DFT results

HSE06 hybrid DFT predicts that Ca<sub>2</sub>Mn<sub>2</sub>Ge<sub>2</sub>C (C2/m, monoclinic) has a computed band gap of 0.00 eV.

r2SCAN meta-GGA gives CrNb<sub>2</sub>CN<sub>2</sub> (Immm, orthorhombic) (-1.5% isotropic strain within the (010) plane) a computed band gap of 0.00 eV.

LDA+SOC gives ScCuAl<sub>2</sub> (P4/mmm, tetragonal) a computed band gap of 0.00 eV.

TM gives MgZn<sub>2</sub>O<sub>3</sub> (I-4m2, tetragonal) (at 6 GPa) a computed band gap of 1.43 eV. Experiment gives MgZn2O3 (alloy, P63mc) a band gap of 3.99 eV (film, optical transmission).

B3PW91 gives LaCu2InO4 (P-3m1) a computed band gap of 1.97 eV.

DFT-LDA gives YAlO3 (R32) a computed band gap of 4.05 eV.

HSE06 hybrid DFT predicts that tetragonal TiCs2I2Br4 (I4/mmm) has a computed band gap of 2.22 eV. When TiCs2I2Br4 (alloy, Fm-3m) is measured, the optical gap is 1.13 eV (indirect optical onset).

r2SCAN meta-GGA predicts that Cd<sub>4</sub>Zn<sub>3</sub>S<sub>7</sub> (R3m, rhombohedral) has a computed band gap of 1.71 eV.

HSE06 hybrid DFT gives Nb7Pt (P4/mmm) a computed band gap of 0.00 eV.

r2SCAN meta-GGA predicts that YPt6B2 (P6/mmm) has a computed band gap of 0.00 eV.

DD-RSH-CAM predicts that Li<sub>2</sub>GeMoN<sub>4</sub> (I-4, tetragonal) (+1% isotropic strain within the (001) plane) has a computed band gap of 3.44 eV.

rVV10 gives ordered Ga<sub>0.5</sub>Al<sub>0.5</sub>S (P-6m2, hexagonal) a computed band gap of 1.38 eV.

HSE06 hybrid DFT gives YSH (P-6m2, hexagonal) a computed band gap of 2.54 eV.

HSE06 hybrid DFT predicts that Ti2PtPd (Cmmm) has a computed band gap of 0.00 eV.

HSE06 hybrid DFT gives Ti<sub>3</sub>Co<sub>2</sub>Cu (P-3m1, trigonal) (remark: doubtful) a computed band gap of 0.00 eV.

HSE06 hybrid DFT gives FeCo<sub>4</sub>Ga<sub>3</sub> (P4/mmm, tetragonal) a computed band gap of 0.00 eV.